Computed values

Within r2SCAN meta-GGA, MoNi4 (I4/m) (biaxially strained by -3% in the (001) plane) is found to have a V/N of 11.1 Å3/atom. In experiments on unstrained MoNi4 (I4/m), the volume is 11.66 Å³/atom (diffraction).